Computed values

kotulskite (PdTe) (space group P63/mmc), +1% biaxial strain in the (0001) plane
functional: N12
mean atomic volume: 21 A^3/atom
experimental value: unstrained PdTe (P63/mmc): volume = 21.17 Å³/atom (diffraction)

SrPtGeSi2 (space group Fmm2)
functional: DFT (r2SCAN)
mean atomic volume: 19 A^3/atom

Ag4Ni (space group C2/m)
functional: SevenNet-0 (machine-learned potential)
mean atomic volume: 17 A^3/atom

Ge3C (space group R-3m)
functional: HSEsol
mean atomic volume: 17 A^3/atom

Sn3Si5GeC3 (space group Cm)
functional: DFT (r2SCAN)
mean atomic volume: 18 A^3/atom

Be4SeTe3 (space group P-4m2), at 4 GPa
functional: DFT (LDA)
mean atomic volume: 19 A^3/atom

full-Heusler MnFe2Ge
functional: SevenNet-l3i5 (machine-learned potential)
mean atomic volume: 12 A^3/atom

rock-salt titanium nitride (space group Fm-3m), +2% biaxial strain parallel to (111)
functional: LAK
mean atomic volume: 10 A^3/atom
experimental value: unstrained TiN (Fm-3m): volume = 9.49 Å³/atom (diffraction)

TaCoSi (space group F-43m)
functional: PET-OMat-S (machine-learned potential)
mean atomic volume: 15 A^3/atom

GaIn4As3Sb2 (space group R3m)
functional: vdW-DF2
mean atomic volume: 34 A^3/atom

FeB-type TiSi (space group Pnma), +1% biaxial strain in the (001) plane
functional: SevenNet-l3i5 (machine-learned potential)
mean atomic volume: 15 A^3/atom

Ti2CuGe (space group P4/mmm), +0.5% biaxial strain parallel to (001)
functional: r²SCAN+rVV10+SOC
mean atomic volume: 15 A^3/atom

Cr3PtN (space group Pm-3m)
functional: hybrid DFT (HSE06)
remark: not the ground state; doubtful
mean atomic volume: 11 A^3/atom

ordered InSe0.25S0.75 (space group Cm)
functional: DFT (LDA)
mean atomic volume: 26 A^3/atom

ordered Ge0.25Si0.75O2 (space group P2/m)
functional: TM
mean atomic volume: 8 A^3/atom

NbRh2Hg (space group Fmmm)
functional: PET-MAD-S 1.6 (machine-learned potential)
mean atomic volume: 16 A^3/atom

ordered Sc0.25In0.75N (space group P-43m)
functional: hybrid DFT (HSE06)
mean atomic volume: 15 A^3/atom

Ti2AgAl3 (space group P2/m)
functional: EAM (force field)
remark: doubtful: it relaxed to a cell whose proportions differ from the given one's by over 8%
mean atomic volume: 17 A^3/atom

Ti2Mo2GeSi (space group P4mm)
functional: DFT (r2SCAN)
mean atomic volume: 16 A^3/atom

Cu3TaSe2Te2 (space group Cmm2)
functional: DFT (r2SCAN)
mean atomic volume: 25 A^3/atom

MnIrPtAu (space group Pmmm)
functional: HSEsol
mean atomic volume: 15 A^3/atom

ordered CdS0.4Se0.6 (space group R3m), +1% biaxial strain parallel to (0001)
functional: DFT (r2SCAN)
mean atomic volume: 28 A^3/atom

Sc2RhAu (space group P4/mmm)
functional: hybrid DFT (HSE06)
mean atomic volume: 18 A^3/atom

sphalerite (zinc sulfide), -3% uniaxial deformation along [001]
functional: SCAN+rVV10
mean atomic volume: 19 A^3/atom
experimental value: unstrained ZnS (F-43m): volume = 19.09 Å³/atom (diffraction)

VPt (space group P4/mmm)
functional: PET-OMAD-S (machine-learned potential)
mean atomic volume: 14 A^3/atom
experimental value: volume = 14.08 Å³/atom (diffraction)

Ti2Sn2O7 (space group C2/m)
functional: DFT-PBEsol
mean atomic volume: 14 A^3/atom

SrPbNb2O8 (space group C2/m)
functional: DFT-PBEsol
mean atomic volume: 17 A^3/atom

SrCaSc2N2O2 (space group Pm)
functional: N12
mean atomic volume: 16 A^3/atom

L21 MnPd2In, -0.75% biaxial strain parallel to (001)
functional: DFT-PBEsol
mean atomic volume: 16 A^3/atom

Na4SrP2 (space group R-3m)
functional: optB88-vdW
mean atomic volume: 24 A^3/atom

Zr3Sc3Ru2Au4 (space group I4/mmm)
functional: MACE-MPA-0 (machine-learned potential)
mean atomic volume: 19 A^3/atom

NbPt3 (space group P4/mmm)
functional: PET-OMAD-S (machine-learned potential)
mean atomic volume: 15 A^3/atom
experimental value: NbPt3 (P21/m): volume = 15.35 Å³/atom (diffraction)